DFT results

In experiments on unstrained CaF2 (fluorite, Fm-3m), the smallest direct gap is 11.7 eV (single crystal, Γ15-Γ1 interband transition, above exciton peak, reflection spectra). HSE06 gives fluorite CaF2 (-1.5% biaxial strain in the (001) plane) a theoretical Eg (direct) of 9.824 eV. As measured, C (Fd-3m) at ambient pressure has a smallest direct gap of 7.3 eV (ultraviolet reflectance with Kramers-Kronig analysis). GW (G0W0@LDA) predicts that diamond (C) (at 4 GPa) has a theoretical Eg (direct) of 7.397 eV. In experiments on unstrained CdTe (F-43m), the band gap is 1.47 eV (direct). GLLB-SC gives zinc-blende CdTe (space group F-43m) (+1.5% biaxial strain in the (001) plane) a theoretical Eg (direct) of 1.312 eV. Measurements on unstrained BeTe (F-43m) find a smallest direct gap of 4.2 eV. PBEsol predicts that BeTe (space group F-43m) (-0.5% uniaxial strain along [111]) has a theoretical Eg (direct) of 3.541 eV. GW (G0W0@PBE) predicts that MgCdS2 (space group P-4m2) has a theoretical Eg (direct) of 3.337 eV. Experimentally, SrTe (Fm-3m) has a smallest direct gap of 3.6 eV (optical spectroscopy). PBEsol0 gives rock-salt SrTe (space group Fm-3m) a theoretical Eg (direct) of 3.863 eV. r2SCAN gives ScY2GaN4 (space group R-3m) a theoretical Eg (direct) of 1.812 eV. When MgZnO2 (alloy, P63mc) is measured, the band gap is 4.5 eV (film). GLLB-SC gives MgZnO2 (space group P-6m2) (-2% biaxial strain in the (0001) plane) a theoretical Eg (direct) of 3.871 eV. PBEsol predicts that B3As2Bi (space group P3m1) has a theoretical Eg (direct) of 0.717 eV. Experimentally, BAs (F-43m) at ambient pressure has a smallest direct gap of 4.12 eV (298 K, ellipsometry). GW (G0W0@PBE) gives cubic BAs (space group F-43m) (at 9 GPa) a theoretical Eg (direct) of 4.192 eV. Measurements on SrO (Fm-3m) find a smallest direct gap of 5.79 eV (at X, at an unstated temperature, by optical measurements, on a single crystal). HSE06@PBE predicts that rocksalt SrO (-0.5% biaxial strain in the (111) plane) has a theoretical Eg (direct) of 5.081 eV. Experiment gives SnO2 (P42/mnm) a band gap of 3.5 eV (approximate). GLLB-SC predicts that rutile SnO2 (space group P42/mnm) has a theoretical Eg (direct) of 3.058 eV. PBEsol gives In2AlN3 (space group P-3m1) (+3% shear strain between [0001] and [11-20]) a theoretical Eg (direct) of 1.193 eV. revPBE+D3(BJ) gives B1 MgS (+3% uniaxial strain along [001], other dimensions held) a theoretical Eg (direct) of 3.942 eV. HSE06 gives half-Heusler ZrCoSb (space group F-43m) a theoretical Eg (direct) of 2.549 eV. In the lab, unstrained SnS2 (CdI2 type, P-3m1) shows a smallest direct gap of 2.88 eV (single crystal, forbidden direct transitions, optical absorption). GW (G0W0@LDA) predicts that 2H-SnS2 (-1.5% biaxial strain in the (0001) plane) has a theoretical Eg (direct) of 2.658 eV. HSE06@PBE gives CaMg2Bi2 (space group P-3m1) (at 1 GPa) a theoretical Eg (direct) of 1.267 eV. PBE predicts that antifluorite Na2Te has a theoretical Eg (direct) of 1.995 eV. PBE predicts that CaCd2As2 (space group P-3m1) (on the lattice of CaZn2As2) has a theoretical Eg (direct) of 0.458 eV. GW (G0W0@PBE) gives Be2C (space group Fm-3m) (+3% biaxial strain in the (001) plane) a theoretical Eg (direct) of 4.664 eV. In the lab, unstrained SiC (3C, F-43m) shows a smallest direct gap of 6.0 eV (298 K). r2SCAN predicts that 2H-SiC (space group P63mc) (-2.25% biaxial strain in the (10-10) plane, other dimensions held) has a theoretical Eg (direct) of 4.460 eV. Measurements on unstrained CaO (NaCl type, Fm-3m) find a smallest direct gap of 6.88 eV (single crystal, 2 K, direct gap at X point). rSCAN gives rock-salt CaO (space group Fm-3m) (+3% uniaxial strain along [001], other dimensions held) a theoretical Eg (direct) of 4.564 eV. HSEsol predicts that CaMg2As2 (space group P-3m1) has a theoretical Eg (direct) of 2.362 eV. In experiments on BeSe (zincblende, F-43m) at ambient pressure, the smallest direct gap is 5.5 eV (direct gap at zone centre). GW (G0W0@PBE) predicts that B3 BeSe (at 4 GPa) has a theoretical Eg (direct) of 6.192 eV. PW91 predicts that Cu3VSe4 (space group P-43m) has a theoretical Eg (direct) of 1.170 eV. GW (G0W0@PBE) gives rocksalt CaTe (at 4 GPa) a theoretical Eg (direct) of 3.738 eV. PBE gives YBi2O4Cl (space group P4/mmm) a theoretical Eg (direct) of 1.628 eV. r2SCAN gives half-Heusler TiNiGe (space group F-43m) a theoretical Eg (direct) of 1.653 eV. PBE0@PBE gives CaCN2 (space group R-3m) a theoretical Eg (direct) of 6.392 eV. Measurements on unstrained PbTe (rocksalt, Fm-3m) find a smallest direct gap of 0.32 eV (300 K). PBEsol predicts that rock-salt PbTe (space group Fm-3m) (+1.5% biaxial strain in the (001) plane) has a theoretical Eg (direct) of 0.697 eV. HSE06@PBE gives Ga2AlP2Sb (space group Cm) (on the lattice of Ga2AlP2As) a theoretical Eg (direct) of 1.264 eV. In experiments on MgO (Fm-3m), the band gap is 7.7 eV (approximate). LDA gives MgO a theoretical Eg (direct) of 4.660 eV.